Calculated properties

At the HSE level, CaO shows a theoretical band gap E_g of 5.33 eV. As measured, CaO (Fm-3m) has a band gap of 6.9 eV (direct, from optical data).
According to PET-OMat-S (machine-learned potential), Li3Co4O4F3 (I4/mmm, no. 139) ((001) plane strained biaxially by +1%) has a strain-induced change in total energy of 1.284 meV per atom and a mean in-plane stress (negative in compression) of 2.128 GPa.
At the GGA-PBEsol level, Hf2Pt2S7Se (Cm, no. 8) shows a volume of 20.6 Å3/atom.
According to LDA, CrFePtPd (Pmm2, no. 25) has a DOS within ~0.4 eV of E_F of 1.009 states/eV per atom and a max. atomic spin moment m_s of 2.741 Bohr magnetons.
At the rev-vdW-DF2 level, CdSnO2 (P21/m) shows a crystallographic density D_x of 6.294 g cm⁻³, a mean distance to the closest neighbouring atom of 2.140 Å, an a of 5.108 Å, a b-axis lattice constant of 3.551 Å, a cell length c of 7.789 Å and a conventional unit cell angle β of 100.7 deg.
At the GGA-PBE level, B2 TiRu (-2.4% axial strain in the [110] direction) shows a volume of 14.5 Å3/atom. Measurements on unstrained TiRu (Pm-3m) find a volume of 14.47 Å³/atom (diffraction).
According to GW (G₀W₀@PBE), YScAl2N4 (P2/m, no. 10) ((001) plane strained biaxially by -1%) has a theoretical band gap E_g of 1.42 eV.
At the SCAN level, CrMoNi6 (Pmm2, no. 25) shows a magnetic moment per atom of 0.33 Bohr magnetons per atom.
At the GGA-PBEsol level, SrMg2Tl (P4/mmm) shows a volume of 28.8 Å3/atom.
According to rVV10, GeSb2S4 (R3m) (-1% uniaxial strain along [0001]) has a volume of 24.1 Å3/atom.
According to GGA-PBE, NaLiNb2O6 (R3, no. 146) (under +1.5% shear between [0001] and [1-100]) has a harmonic mean of the directional hole effective masses of 3.053 m0, a strain-induced change in total energy of 0.250 meV per atom and a shearing stress (τ) of 0.453 GPa.
At the GGA-PBEsol level, Ge2N2O (Cmc21, no. 36) shows a CBM effective mass of 0.32 m0.
According to GGA-PBEsol, TaNbO5 (Pmc21, no. 26) (+2.4% equibiaxial strain in (010), other strain components zero) (remark: without LO-TO splitting) has an ω_max(Γ) of 992 1/cm.
At the MACE-MPA-0 (machine-learned potential) level, ScCu3In2O6 (C2/m, no. 12) (-1.5% axial strain in the [100] direction) shows a strain-induced change in total energy of 1.632 meV per atom and a stress along the uniaxial loading direction (positive for tension) of -2.438 GPa.
According to GGA-PBE, HfZrNb2O8 (Pm) (remark: doubtful) has a DOS within ~0.4 eV of E_F of 0.420 states/eV per atom.
According to GGA-PBEsol, K2AgNiF6 (Fm-3m) has a DOS within ~0.2 eV of E_F of 0.192 states/eV per atom, a spin polarization P close to the Fermi level of 72.48 % and a max. atomic spin moment m_s of 1.035 Bohr magnetons.
At the WC level, NaMgAs (P4/nmm, no. 129) shows a theoretical minimum direct band gap of 0.980 eV.
According to EAM (force field), PtCoNi2 (R3m) (remark: without LO-TO splitting) has an ω_max(Γ) of 299 1/cm.
According to GGA-PBEsol, Pt3TeSe3S2 (R3, no. 146) has a volume of 20.1 Å3/atom.
According to WC, ordered Hf0.75Zr0.25O2 (Pmm2, no. 25) ((100) plane strained biaxially by +0.75%) has a theoretical band gap E_g of 4.33 eV.
According to PET-OMat-S (machine-learned potential), ZrVTe8 (P422, no. 89) has a second-order elastic constant C44 of 14.31 GPa.
At the LDA level, α-MoSi2 (I4/mmm, no. 139) shows a volume of 13.1 Å3/atom. In experiments on it, the volume is 13.42 Å³/atom (diffraction).
At the SevenNet-0 (machine-learned potential) level, Zn3GaAlO6 (R3m, no. 160) (+1.5% axial strain in the [0001] direction) shows a strain-induced change in total energy of 1.700 meV per atom and a stress along the uniaxial loading direction (positive for tension) of 3.255 GPa.
According to HSE, cubic SnTiO3 (Pm-3m, no. 221) has a theoretical minimum direct band gap of 2.122 eV.